When Si2GeO6 (space group C2, No. 5) (uniaxial strain ε = -0.75% along [100]) is calculated with PET-OMAD-S (machine-learned potential), the energy relative to the unstrained structure is 0.143 meV per atom and the uniaxial normal stress (compression negative) is -0.456 GPa.
When Sc3AlO6 (space group Cm, No. 8) (keeping the Ga3AlO6 lattice) is calculated with DFT-r2SCAN, the calculated energy gap is 2.7 eV.
When Ge2SnSe2Te (space group Imm2) is calculated with PET-MAD-S 1.6 (machine-learned potential), the lowest zone-center optical phonon frequency (negative if imaginary) is -108.0 cm^-1.
We ran DFT-PBE on SnPbSi6 (space group R3m, No. 160) (keeping the SnGeSi6 lattice) and found that its c44 is 33.64 GPa, its Poisson's ratio ν_H in the Hill approximation is 0.293, its isotropic aggregate V_P is 5.338 km/s, its polycrystalline transverse sound velocity is 2.889 km/s and its Debye temperature Θ_D from the average sound velocity is 340.2 K.
We ran PET-OMAD-S (machine-learned potential) on Ruddlesden–Popper Li2La2Ti3O10 (under 16 GPa) and found that its average volume per atom is 10 Å³/atom.
When W2TeO9 (space group Cmmm, No. 65) (uniaxial strain ε = -3.6% along [001]) is calculated with DFT-PBEsol, the longest center-to-vertex distance in the O coordination polyhedron is 1.914 Å and the avg. transverse strain ε_T is 0.209 %.
When Y2GeSiO7 (space group Cm, No. 8) (+2% strain along [001], no Poisson relaxation) is calculated with MACE-MPA-0+D3(BJ) (machine-learned potential), the energy relative to the unstrained structure is 2.965 meV per atom and the uniaxial normal stress (compression negative) is 3.422 GPa.
We ran PET-MAD-S 1.6 (machine-learned potential) on cubic SrTiO3 (space group Pm-3m) (at 4 GPa) and found that its lowest zone-center optical phonon frequency (negative if imaginary) is 75.07 cm^-1.
We ran WC on PdIn (space group Pm-3m) and found that its density of states within about 0.2 eV of the Fermi energy is 0.357 states/eV per atom.
When Ca2MnZnO6 (space group P4/mmm, No. 123) is calculated with PET-OMat-S (machine-learned potential), the bulk modulus B_0 is 122 GPa.
We ran DFT-r2SCAN on Sc2InAlO6 (space group R3, No. 146) (remark: without LO-TO splitting) and found that its highest Γ-point phonon frequency is 662 cm^-1.
We ran DFT-PBE on K2PtI6 (space group Fm-3m, No. 225) and found that its crystal density is 4.631 g cm⁻³, its mean distance to the closest neighbouring atom is 3.002 Å, its length of lattice vector a is 11.41 Å and its mean radius of the first coordination shell around the iodine site is 2.706 Å. Experimentally, K2PtI6 (Fm-3m) has a density of 4.963 g/cm³ (298 K).
When Hf2S3Te (space group P3m1, No. 156) is calculated with r2SCAN+rVV10, the average volume per atom is 24 Å³/atom.
We ran GW (G0W0 from PBE) on zinc-blende AlP (space group F-43m) (-2.4% biaxial strain in the (110) plane) and found that its calculated lowest direct bandgap is 4.018 eV. When unstrained AlP (F-43m) is measured, the smallest direct gap is 3.62 eV (experimental value from Madelung's handbook).
When PtNiS2 (space group Pmmm, No. 47) (under biaxial strain of +3% in the (001) plane) is calculated with SevenNet-l3i5 (machine-learned potential), the average volume per atom is 18 Å³/atom.
We ran DFT-PBEsol on B1 HfC and found that its density of states within about 0.2 eV of the Fermi energy is 0.142 states/eV per atom.
We ran DFT-PBEsol on HfTaNbC3 (space group P-3m1) (P-3m1 order with 33% unlike pairs) and found that its density of states within about 0.4 eV of the Fermi energy is 0.301 states/eV per atom.
We ran Stillinger-Weber (force field) on CdHgTe2 (space group R3m, No. 160) (-1.5% strain along [1-100], no Poisson relaxation) and found that its energy relative to the unstrained structure is 1.602 meV per atom and its uniaxial normal stress (compression negative) is -1.021 GPa.
We ran DFT-PBE on SiO2 (space group C2/c, No. 15) (under biaxial strain of -2.25% in the (001) plane) (remark: doubtful) and found that its c is 9.002 Å.
We ran DFT-r2SCAN on Sc3BAl2N6 (space group Amm2, No. 38) and found that its average volume per atom is 11 Å³/atom.
We ran DFT-PBEsol on L21 MnCo2Ge and found that its ΔH_f is -0.3 eV per atom. In experiments on MnCo2Ge (Fm-3m), the formation enthalpy is -127 kJ/mol (give or take 0.031, at 298 K, by direct synthesis calorimetry).
When B4N3P (space group Imm2, No. 44) is calculated with PBE+D3(BJ) (remark: doubtful), the harmonic mean of the directional hole effective masses is 0.436 m0.
We ran DFT-PBEsol on Ag and found that its crystal density is 10.77 g cm⁻³, its mean distance to the closest neighbouring atom is 2.865 Å, its length of lattice vector a is 4.052 Å and its shortest Ag nearest-neighbor distance is 2.865 Å. In the lab, it shows a density of 10.5 g/cm³ (bulk) and a = 4.09 Å (fcc, in calcined multiphase oxide composite powder, XRD Rietveld refinement).
When ZrHf2S4Se2 (space group P3m1, No. 156) (under biaxial strain of -1% in the (0001) plane) is calculated with PBE+D3(BJ), the out-of-plane strain normal to (0001) is 0.391 %.
We ran BLYP on hcp La (uniaxial strain ε = +1.2% along [11-20]) and found that its calculated energy gap is 0.0 eV. Measurements on unstrained La (fcc, Fm-3m) find a band gap of 0 eV (a metal, no gap).
When LiPb2ReO6 (space group Fm-3m, No. 225) is calculated with MACE-MPA-0 (machine-learned potential), the ΔH_f is -1.6 eV per atom.
When YVO3 (space group Imma, No. 74) (uniaxial strain ε = -1% along [010]) is calculated with DFT-PBEsol, the average volume per atom is 11 Å³/atom. As measured, unstrained YVO3 (Pnma) has a volume of 11.14 Å³/atom (diffraction).
We ran rigid-ion Morse (force field) on Ba2ZrTiO6 (space group P4/mmm, No. 123) (uniaxial strain ε = +0.5% along [001]) and found that its average volume per atom is 14 Å³/atom.
When Ce2ZnZrO6 (space group Fm-3m, No. 225) is calculated with LDA+U, the average volume per atom is 13 Å³/atom.
When Sn2GeSiO8 (space group Pmmm) is calculated with DFT-PBE, the effective mass of electrons is 0.21 m0.
We ran DFT-PBE on In2O3 (space group P-4m2) (remark: doubtful) and found that its density of states within about 0.2 eV of the Fermi energy is 0.127 states/eV per atom.
We ran DFT-PBE on SnZrSiO6 (space group P2, No. 3) and found that its calculated lowest direct bandgap is 3.476 eV.